Simulation summary

HSE06 run on NbKF₆ (space group Fm-3m, #225) finished: theoretical band gap = 7.75 eV
r2SCAN run on Rh₂Co₂Fe (210) (space group P4/m, #83) finished: surface energy = 2.33 J/m2
r2SCAN run on TaIn₂O₅ (space group Cc, #9) finished: formation energy = -2.31 eV/atom
r²SCAN+U run on DyCrWO6 (space group Pna21), (310) surface finished: surface energy = 1.16 J/m2
r²SCAN+rVV10 run on PbS2 (space group P-3m1) finished: formation energy = -0.09 eV/atom
the learned potential PET-MAD, at its own relaxed structure and not DFT's run on Sr₅BaAs₃ (space group Amm2, #38) finished: volume in a learned potential, at its own relaxed structure = 33.25 Å³ per atom, formation energy in a learned potential, at its own relaxed structures = -1.000 eV per atom, energy above rivals in a learned potential, at its own relaxed structures = 143 meV per atom
r2SCAN run on MoCu6 (space group R-3) finished: theoretical band gap = 0.00 eV
r2SCAN run on Sn₇Mn₈La₂₁C₁₂ (space group Fm-3m, #225) (remark: the magnetic order is undecided) finished: net magnetic moment = 0.00 μB/atom
r²SCAN+U run on CuSrF₄ (space group I4/mcm, #140) finished: density = 4.45 g/cm³, energy above competing phases = -9 meV/atom
r2SCAN run on Ba10(PO4)6S (space group P-3) finished: volume = 17.1 Å³/atom; vs experimental value: volume 17.00 Å³/atom (diffraction)
r2SCAN run on Ga₃SiB₃O₁₁ (space group P1, #1), no spin finished: density = 3.93 g/cm³, cohesive energy = 5.88 eV/atom
r2SCAN run on Co₂TaHf (space group Fm-3m, #225) finished: bulk modulus = 184 GPa
r2SCAN run on GaCo₃ (space group P6₃/mmc, #194) finished: largest atomic moment = 1.77 μB, magnetisation = 1.27 T, size of the spin polarisation at Fermi level = 73 %
r2SCAN run on ZnGe₂MoO₈ (space group P2, #3) finished: volume = 10.0 Å³/atom
r2SCAN run on Ta₆ScGe (space group Pm, #6) finished: formation energy = -0.21 eV/atom
PBEsol run on NbO2 (space group I4/mmm) finished: theoretical band gap = 0.00 eV; vs experimental value: NbO2 (I41/a): band gap 0.88 eV
r²SCAN+U+rVV10 run on SnZrNiO₆ (space group P312, #149) finished: net magnetic moment = 0.00 μB/atom
r²SCAN+rVV10 run on SnGeSiS₆ (space group P1, #1) finished: volume = 23.1 Å³/atom
r2SCAN run on VCoY₂N₄ (space group Pmmm, #47) finished: density = 6.06 g/cm³, energy above competing phases = 170 meV/atom, cohesive energy = 5.76 eV/atom, states at Fermi level = 0.32 per eV per atom
r²SCAN+rVV10 run on Ca₅P₃ (space group Cmcm, #63) (remark: the magnetic order is undecided) finished: net magnetic moment = 0.11 μB/atom
r²SCAN+D4 run on BiCdLi (space group P6₃mc, #186) finished: bulk modulus = 34 GPa
r²SCAN+rVV10 run on SiTe₃ (space group Cc, #9) finished: theoretical band gap = 0.91 eV
r²SCAN+rVV10 run on SbSiTe₄ (space group P-1, #2) finished: density = 5.39 g/cm³, energy above competing phases = 30 meV/atom, cohesive energy = 3.02 eV/atom
r2SCAN run on TlRhO3 (space group Fd-3m) finished: volume = 12.9 Å³/atom